First-principles data

Q: What does MACE-MPA-0 (machine-learned potential) give for ScRh4Ga3 (space group R-3m)?
A: The cell volume per atom is 14.6 Å^3/atom.

Task: estimate the r2SCAN result for Nb2Ga3 (space group Cmcm).
Answer: cell volume per atom 16.3 Å^3/atom

Q: What does HSE06 give for Ni3Al (space group I4/mmm)?
A: The cell volume per atom is 11.0 Å^3/atom.

Task: estimate the r2SCAN result for tetragonal CsSn2Br5 (space group I4/mcm, no. 140) (-3% [110] uniaxial strain).
Answer: cell volume per atom 35.3 Å^3/atom
In the lab, unstrained CsSn2Br5 (I4/mcm) shows a volume of 34.36 Å³/atom (diffraction).

Task: estimate the MS-PBEl result for tetragonal LaMn2GeSi (space group I4mm, no. 107).
Answer: cell volume per atom 17.6 Å^3/atom

Task: estimate the r2SCAN result for Zr4NO (space group I41md) (-2% uniaxial strain along [001]).
Answer: cell volume per atom 15.9 Å^3/atom

Task: estimate the PET-OMat-S (machine-learned potential) result for rhombohedral Ti3Nb3Au2 (space group R32, no. 155).
Answer: cell volume per atom 17.3 Å^3/atom

Task: estimate the MACE-MPA-0 (machine-learned potential) result for Sn2TiGe3Se12 (space group P1).
Answer: cell volume per atom 30.7 Å^3/atom

Q: What does LDA give for anatase-type SnO2 (space group I4_1/amd, no. 141)?
A: The cell volume per atom is 13.3 Å^3/atom.
When SnO2 (P42/mnm) is measured, the volume is 11.92 Å³/atom (diffraction).

Task: estimate the MACE-MPA-0 (machine-learned potential) result for LaIrSbO6 (space group P312).
Answer: cell volume per atom 14.2 Å^3/atom

Q: What does r2SCAN give for triclinic MgY2Zn2Cd2 (space group P-1, no. 2) (P-1 atomic arrangement with 43% mixed pairs)?
A: The cell volume per atom is 22.1 Å^3/atom.

Task: estimate the PBEsol result for rhombohedral Al7Sb5As2 (space group R3m, no. 160) (under 3 GPa).
Answer: cell volume per atom 26.2 Å^3/atom

Q: What does r2SCAN+rVV10+SOC give for triclinic C4H12F4O2Te2Pb2 (space group P-1, no. 2) (under 4.5 GPa)?
A: The cell volume per atom is 10.1 Å^3/atom.

Task: estimate the r2SCAN result for CoPdNi4 (space group C2/m) (+1.5% uniaxial strain along [100]).
Answer: cell volume per atom 11.5 Å^3/atom

Q: What does PBEsol give for ZnGe2O5 (space group C2/c)?
A: The cell volume per atom is 11.5 Å^3/atom.

Q: What does PBEsol give for cubic Ca6Fe2O (space group Fm-3m, no. 225)?
A: The cell volume per atom is 25.0 Å^3/atom.

Task: estimate the PBEsol result for rhombohedral NiCu2Sn4 (space group R-3m, no. 166).
Answer: cell volume per atom 19.1 Å^3/atom

Task: estimate the WC result for hexagonal NaNbS2 (space group P-6m2, no. 187).
Answer: cell volume per atom 17.7 Å^3/atom
Experimentally, NaNbS2 (P63/mmc) has a volume of 17.81 Å³/atom (diffraction).

Task: estimate the PET-OMat-S (machine-learned potential) result for orthorhombic Ca3VN3 (space group Cmcm, no. 63).
Answer: cell volume per atom 16.1 Å^3/atom
Experiment gives it a volume of 16.02 Å³/atom (diffraction).

Task: estimate the PBEsol result for hexagonal TaNbCo4 (space group P-6m2, no. 187).
Answer: cell volume per atom 12.2 Å^3/atom

Task: estimate the PBEsol result for tetragonal V2Cu5Pd (space group P-4m2, no. 115).
Answer: cell volume per atom 12.2 Å^3/atom

Q: What does HSE06 give for chalcopyrite MgSiP2?
A: The cell volume per atom is 20.7 Å^3/atom.
In experiments on MgSiP2 (I-42d), the volume is 20.65 Å³/atom (diffraction).

Task: estimate the PBEsol result for Cu2InBO4 (space group I-4).
Answer: cell volume per atom 10.6 Å^3/atom

Task: estimate the PBEsol result for monoclinic Ga6N3As2Sb (space group Cm, no. 8).
Answer: cell volume per atom 17.1 Å^3/atom

Task: estimate the r2SCAN result for hexagonal CrV3C2N2 (space group P-6m2, no. 187).
Answer: cell volume per atom 8.9 Å^3/atom

Task: estimate the rev-vdW-DF2 result for SNF3 (space group Pnma) (remark: doubtful: two programs disagree under rev-vdW-DF2).
Answer: cell volume per atom 15.6 Å^3/atom

Q: What does PET-OMat-S (machine-learned potential) give for monoclinic BiAsTe3 (space group P2_1/m, no. 11)?
A: The cell volume per atom is 34.4 Å^3/atom.

Task: estimate the MACE-MPA-0 (machine-learned potential) result for Cd3MnS3Se (space group Amm2) (-1% biaxial strain in the (001) plane).
Answer: cell volume per atom 25.9 Å^3/atom

Task: estimate the r2SCAN result for trigonal TiTa3Si2C6 (space group P3m1, no. 156).
Answer: cell volume per atom 12.7 Å^3/atom

Task: estimate the PBEsol result for orthorhombic Ag12Sn3Sb (space group Fmm2, no. 42).
Answer: cell volume per atom 18.3 Å^3/atom

Q: What does MACE-MPA-0 (machine-learned potential) give for RbK4LiAs2 (space group R-3m)?
A: The cell volume per atom is 33.9 Å^3/atom.

Q: What does PET-OMat-S (machine-learned potential) give for tetragonal Y4Hf3 (space group I4/mmm, no. 139) ((001) plane strained biaxially by +2%)?
A: The cell volume per atom is 27.9 Å^3/atom.